Simulation summary

We ran HSE06 on Cd4MgBeSe5Te [Cm] and found that its calculated VBM–CBM gap is 1.77 eV. As measured, FeS2 (Pnnm) has a volume of 13.61 Å³/atom (diffraction). When marcasite iron disulphide is calculated with LDA, the V/N is 12.7 A^3/atom.